DFT results

According to rVV10, MoSe6Ti2 (C2/m) (on the lattice of MoSn2Se6) has a mean density of states in a window of roughly ±0.2 eV centred on E_F of 0.503 states/eV per atom, a spin polarization P close to the Fermi level of 68.27 % and a maximum local spin moment of 1.495 μB.
At the DFT (PBEsol) level, CoMnPt6 (R-3m) shows a mean density of states in a window of roughly ±0.2 eV centred on E_F of 1.312 states/eV per atom, a spin polarization P close to the Fermi level of -27.80 % and a maximum local spin moment of 3.614 μB.
According to DFT (PBEsol), L1₂-ordered AgPt3 has a mean density of states in a window of roughly ±0.2 eV centred on E_F of 0.887 states/eV per atom.
At the DFT (PBEsol) level, RuFe3Pb4 (R3) shows a mean density of states in a window of roughly ±0.2 eV centred on E_F of 0.639 states/eV per atom, a spin polarization P close to the Fermi level of -37.35 % and a maximum local spin moment of 2.416 μB.
At the DFT (LDA) level, ScTi3C4 (Cmmm) shows a mean density of states in a window of roughly ±0.2 eV centred on E_F of 0.272 states/eV per atom.
At the DFT (r2SCAN) level, SnGe (Imm2) (+2% uniaxial strain along [010]) shows a mean density of states in a window of roughly ±0.2 eV centred on E_F of 0.060 states/eV per atom, an E_strain of 2.873 meV per atom and a stress along the uniaxial loading direction (positive for tension) of 1.654 GPa.
At the DFT (PBE) level, CoFe (Amm2) (-1.5% uniaxial strain along [001]) shows a mean density of states in a window of roughly ±0.2 eV centred on E_F of 0.895 states/eV per atom, a spin polarization P close to the Fermi level of -63.97 %, a maximum local spin moment of 2.677 μB, an E_strain of 2.169 meV per atom and a stress along the uniaxial loading direction (positive for tension) of -3.669 GPa. In the lab, unstrained CoFe (Pm-3m) shows an ordered moment of 2.8 μB (for Fe, ordered alloy, approximate, neutron diffraction and magnetization).
According to DFT (PBE), W2MoGe3Si3 (Cm) (-0.75% biaxial strain in the (001) plane) has a mean density of states in a window of roughly ±0.2 eV centred on E_F of 0.152 states/eV per atom, an E_strain of 2.464 meV per atom and an average in-plane stress (σ_xx + σ_yy)/2 (tensile > 0) of -3.510 GPa.
At the DFT (LDA) level, GeIrPdSi (Pm) (+2.4% biaxial strain in the (100) plane, other dimensions held) shows a mean density of states in a window of roughly ±0.2 eV centred on E_F of 0.171 states/eV per atom and an average in-plane stress (σ_xx + σ_yy)/2 (tensile > 0) of 8.714 GPa.
According to DFT (PBE), Al2CNZr4 (P-3m1) has a mean density of states in a window of roughly ±0.2 eV centred on E_F of 0.366 states/eV per atom.
At the DFT (PBE) level, AlCu (P-6m2) shows a mean density of states in a window of roughly ±0.2 eV centred on E_F of 0.243 states/eV per atom and an average Fermi velocity of 8.710 10⁵ m/s.
At the DFT (PBEsol) level, Al5CoW2 (P4/mmm) (+0.5% uniaxial strain along [100]) shows a mean density of states in a window of roughly ±0.2 eV centred on E_F of 0.429 states/eV per atom, a spin polarization P close to the Fermi level of -54.65 %, a maximum local spin moment of 1.258 μB, an E_strain of 0.161 meV per atom and a stress along the uniaxial loading direction (positive for tension) of 0.724 GPa.
At the DFT (LDA) level, NiAs-type chromium(II) selenide (remark: not the ground state) shows a mean density of states in a window of roughly ±0.2 eV centred on E_F of 0.534 states/eV per atom, an average Fermi velocity of 3.395 10⁵ m/s, a spin polarization P close to the Fermi level of 41.72 % and a maximum local spin moment of 3.981 μB. As measured, CrSe (P63/mmc) has an ordered moment of 2.9 μB (powder, for Cr, in the basal plane, neutron diffraction).
According to DFT (r2SCAN), MoWZr (Imma) (+1% biaxial strain in the (001) plane) has a mean density of states in a window of roughly ±0.2 eV centred on E_F of 0.463 states/eV per atom.
According to WC, hexagonal close-packed iridium (at 20 GPa) has a mean density of states in a window of roughly ±0.2 eV centred on E_F of 1.081 states/eV per atom.
At the DFT (PBEsol) level, C4Nb2TaW (R3m) shows a mean density of states in a window of roughly ±0.2 eV centred on E_F of 0.354 states/eV per atom.
According to WC, a two-dimensional structure of Br2CoPd5 has a mean density of states in a window of roughly ±0.2 eV centred on E_F of 1.172 states/eV per atom, a spin polarization P close to the Fermi level of -50.17 % and a maximum local spin moment of 2.336 μB.
At the DFT (PBEsol) level, ordered W0.4Mo0.6N (P-6m2) (+1.6% biaxial strain in the (0001) plane, other dimensions held) (remark: doubtful) shows a mean density of states in a window of roughly ±0.2 eV centred on E_F of 0.598 states/eV per atom and an E_strain of 12.74 meV per atom.
At the rev-vdW-DF2 level, CSiTiV (R3m) (at 6 GPa) shows a mean density of states in a window of roughly ±0.2 eV centred on E_F of 0.786 states/eV per atom and an average Fermi velocity of 2.832 10⁵ m/s.
At the revPBE level, B2Co3Y (P6/mmm) shows a mean density of states in a window of roughly ±0.2 eV centred on E_F of 0.558 states/eV per atom.
At the DFT (r2SCAN) level, C15 Os2Th shows a mean density of states in a window of roughly ±0.2 eV centred on E_F of 0.810 states/eV per atom, a VRH shear modulus G of 27.60 GPa, a Young's modulus (Voigt–Reuss–Hill average) of 79.52 GPa, an elastic stiffness c11 of 260.7 GPa, an elastic stiffness c12 of 204.1 GPa and an elastic stiffness c44 of 27.15 GPa.
According to DFT (PBE), Ga3Zr (I4/mmm) (on the lattice of TaGa3) has a mean density of states in a window of roughly ±0.2 eV centred on E_F of 0.282 states/eV per atom and an average Fermi velocity of 7.085 10⁵ m/s.
At the DFT (PBE) level, LaY (R-3m) (at 4 GPa) shows a mean density of states in a window of roughly ±0.2 eV centred on E_F of 1.140 states/eV per atom and a H − H(P-6m2) of -49.49 meV per atom.
According to DFT (PBE), B1 cadmium selenide (+1.2% uniaxial strain along [111]) (remark: doubtful) has a mean density of states in a window of roughly ±0.2 eV centred on E_F of 0.182 states/eV per atom.